Nb$_{4}$B$_{2}$SnTe [#187]; DFT-LDA; atomic volume 15.9 Å³/atom
cubic antiperovskite Ca$_{3}$GeO [#221], +0.75% uniaxial strain along [001]; PET-OMat-S (machine-learned potential); atomic volume 21.4 Å³/atom; vs experiment: unstrained Ca3GeO (Pm-3m): volume = 21.14 Å³/atom (diffraction)
NbTeSe4 [C2/c]; rev-vdW-DF2; atomic volume 25.5 Å³/atom
LaPdSb (lanthanum palladium antimonide) [#216]; PET-OMat-S (machine-learned potential); atomic volume 26.8 Å³/atom
Ge$_{3}$TeSe$_{8}$ [#166]; DFT-LDA; atomic volume 23.0 Å³/atom
Pd4Ni [I4/mmm]; MACE-MPA-0 (machine-learned potential); atomic volume 14.6 Å³/atom
Sr$_{2}$CdSb$_{2}$ (strontium cadmium antimonide) [#36], -1% uniaxial strain along [001]; DFT (PBEsol); atomic volume 32.4 Å³/atom
HfTiS$_{2}$Se$_{2}$ [#164]; r2SCAN+rVV10; atomic volume 22.2 Å³/atom
SrO$_{2}$ (strontium oxide) [#63]; DFT-LDA; atomic volume 16.3 Å³/atom; vs experiment: SrO2 (I4/mmm): volume = 13.76 Å³/atom (diffraction)
CaNi4S8 [R-3m]; r2SCAN meta-GGA; atomic volume 19.6 Å³/atom
Au2InSi3 [P-4m2]; optB88-vdW; atomic volume 20.3 Å³/atom
CsRbLiInH$_{6}$ [#156], +0.8% biaxial strain in the (0001) plane; DFT (PBEsol); atomic volume 16.6 Å³/atom
Ta$_{2}$Nb intermetallic [#139]; r2SCAN meta-GGA; atomic volume 18.1 Å³/atom
CsRbV$_{2}$N$_{4}$ (cesium rubidium vanadium nitride) [#216], -2% uniaxial strain along [110]; r2SCAN meta-GGA; atomic volume 17.6 Å³/atom
AlZrZn2 [Amm2]; r2SCAN meta-GGA; atomic volume 16.9 Å³/atom
RhPd$_{3}$ intermetallic [#139]; optB88-vdW (remark: doubtful); atomic volume 15.0 Å³/atom
VNb$_{2}$ intermetallic [#139]; BEEF-vdW; atomic volume 16.7 Å³/atom
LuNi2Si2 [I4/mmm], -2% uniaxial strain along [100]; PET-OMat-S (machine-learned potential); atomic volume 14.4 Å³/atom
LiYSn$_{2}$ intermetallic [#139]; HSE06 hybrid DFT; atomic volume 23.9 Å³/atom
CuSbS$_{4}$ [#15]; HSE06+D3(BJ); atomic volume 23.8 Å³/atom
ZrTiAl$_{6}$ intermetallic [#187]; PET-OMat-S (machine-learned potential); atomic volume 16.7 Å³/atom
Pd$_{3}$In intermetallic [#221], +2% uniaxial strain along [001]; r2SCAN meta-GGA; atomic volume 16.0 Å³/atom
YAl$_{2}$ intermetallic [#191], -1% biaxial strain in the (0001) plane; MACE-MPA-0 (machine-learned potential); atomic volume 20.6 Å³/atom
CdSiGeO$_{5}$ [#15]; DFT (PBEsol); atomic volume 10.6 Å³/atom
Ba$_{4}$GeP [#123]; PET-MAD-S 1.6 (machine-learned potential); atomic volume 39.9 Å³/atom
PdCuGa$_{2}$ intermetallic [#123]; r2SCAN meta-GGA; atomic volume 14.0 Å³/atom
CaRuCoAs$_{2}$ (calcium ruthenium cobalt arsenide) [#119]; HSE06 hybrid DFT (remark: doubtful: it relaxed to a cell whose proportions differ from the given one's by over 8%); atomic volume 16.7 Å³/atom
Sc3FeO [Pm-3m], -0.5% biaxial strain in the (111) plane; SOGGA11; atomic volume 16.8 Å³/atom
Zn$_{3}$PtGa$_{4}$ intermetallic [#123]; HSE06 hybrid DFT; atomic volume 16.2 Å³/atom
Ga$_{2}$AlP$_{2}$As [#164], at 4.5 GPa; optPBE-vdW; atomic volume 17.2 Å³/atom
WC-type ZrS, +1% biaxial strain in the (10-10) plane; DFT (PBEsol); atomic volume 17.5 Å³/atom; vs experiment: unstrained ZrS (P4/nmm): volume = 19.88 Å³/atom (diffraction)
ZrTiPd2Cu2In2 [P-4m2]; SevenNet-0 (machine-learned potential); atomic volume 16.8 Å³/atom